{"compound": "Cs3RbK2BiAs", "space_group": "P3m1", "system": "2 + 2 superlattice", "method": "HSE12s", "computed bandgap [eV]": 0.40}
{"compound": "Ba2La2Cu2Se3S3", "space_group": "P-1", "system": "2 + 2 superlattice", "method": "vdW-DF-cx", "computed bandgap [eV]": 0.85}
{"compound": "CsCu2Cl2I", "space_group": "P21/m", "method": "DFT (LDA)", "computed bandgap [eV]": 1.91}
{"compound": "NbRuCoAl", "space_group": "F4̄3m", "method": "LDA+SOC", "computed bandgap [eV]": 0.00}
{"compound": "rock-salt quicklime", "experimental value": "band gap = 7.0 eV (NaCl type, approximate value)", "method": "hybrid DFT (HSE06)", "computed bandgap [eV]": 5.33}
{"compound": "HfMn₄Zn", "space_group": "F4̄3m", "method": "HSE03", "computed bandgap [eV]": 0.00}
{"compound": "TiCo₂P₂", "space_group": "P3̄m1", "method": "DFT-PBEsol", "computed bandgap [eV]": 0.00}
{"compound": "chalcopyrite copper gallium telluride", "experimental value": "band gap = 1.18 eV (chalcopyrite)", "method": "DFT (LDA)", "computed bandgap [eV]": 0.18}
{"compound": "CdHgC₂N₄", "space_group": "R3̄m", "system": "1 + 1 superlattice", "method": "DD-PBE0+SOC", "computed bandgap [eV]": 2.93}
{"compound": "Sc₃GeS₂", "space_group": "Immm", "method": "TM", "computed bandgap [eV]": 0.00}
{"compound": "Mg2Cd4S4TeSe", "space_group": "Cm", "method": "hybrid DFT (HSE06)", "computed bandgap [eV]": 2.30}
{"compound": "chalcopyrite CuInSe2", "space_group": "I-42d", "experimental value": "band gap = 0.99 eV (chalcopyrite)", "method": "hybrid DFT (HSE06)", "computed bandgap [eV]": 0.78}
{"compound": "Zn2C3", "space_group": "C2/m", "method": "DFT-PBEsol", "computed bandgap [eV]": 0.41}
{"compound": "cubic Laves phase HfCr₂", "method": "LDA+SOC", "computed bandgap [eV]": 0.00}
{"compound": "NiAs-type AuSn", "experimental value": "band gap = 0 eV (B8_1, a metal, no gap)", "method": "DFT (r2SCAN)", "computed bandgap [eV]": 0.00}
{"compound": "Zr₂PdPtCu₂In₂", "space_group": "P4̄m2", "system": "1 + 1 superlattice", "method": "DFT (LDA)", "computed bandgap [eV]": 0.00}
{"compound": "YLuH₂ClI₃", "space_group": "P3m1", "system": "2 + 2 superlattice", "method": "HSE06+D3", "computed bandgap [eV]": 3.88}
{"compound": "TlInSn₂Bi₂", "space_group": "Pm", "system": "2 + 2 superlattice", "method": "optB86b-vdW", "computed bandgap [eV]": 0.00}
{"compound": "Cs₂Cd₂PSb", "space_group": "P4mm", "method": "DFT (LDA)", "computed bandgap [eV]": 0.00}
{"compound": "K₂RuI₆", "space_group": "Fm3̄m", "method": "DFT-PBEsol", "computed bandgap [eV]": 0.00}
{"compound": "LaBrClI", "space_group": "Pm", "system": "3 + 3 superlattice", "method": "hybrid DFT (HSE06)", "computed bandgap [eV]": 3.97}
{"compound": "TaNbFe", "space_group": "Fmmm", "method": "HISS+SOC", "computed bandgap [eV]": 0.00}
{"compound": "Zn₂Hg₄TeSSe₄", "space_group": "Cm", "system": "1 + 1 superlattice", "method": "hybrid DFT (HSE06)", "computed bandgap [eV]": 0.53}
{"compound": "CsAuTe", "space_group": "Cmcm", "method": "DFT-PBEsol", "computed bandgap [eV]": 1.57}
{"compound": "MoWCr₄", "space_group": "F4̄3m", "system": "1 + 1 superlattice", "method": "PBEsol+DMFT", "computed bandgap [eV]": 0.00}
{"compound": "cadmium(II) bromide (CdBr₂)", "system": "nanosheet, two layers, parallel, Br over a deeper Br", "method": "HSE06@PBE", "computed bandgap [eV]": 4.18}
{"compound": "CrB-type nickel monoboride", "experimental value": "band gap = 0 eV (metallic, no gap)", "method": "hybrid DFT (HSE06)", "computed bandgap [eV]": 0.00}
{"compound": "PtSn4-type IrSn₄", "experimental value": "IrSn4 (I41/acd): band gap = 0 eV (a metal, no gap)", "method": "HSEsol", "computed bandgap [eV]": 0.00}
{"compound": "ZrSnSi₂O₈", "space_group": "I4̄", "system": "1 + 1 superlattice", "method": "DFT (r2SCAN)", "computed bandgap [eV]": 3.72}
{"compound": "AlB2-type hafnium diboride", "space_group": "P6/mmm", "experimental value": "band gap = 0 eV (a metal, no gap)", "method": "DFT (r2SCAN)", "computed bandgap [eV]": 0.00}
{"compound": "ZrHf2Se", "space_group": "Cmcm", "method": "hybrid DFT (HSE06)", "computed bandgap [eV]": 0.00}
{"compound": "K2Na2PoTe", "space_group": "P4mm", "system": "1 + 1 superlattice", "method": "mBJ+SOC", "computed bandgap [eV]": 2.43}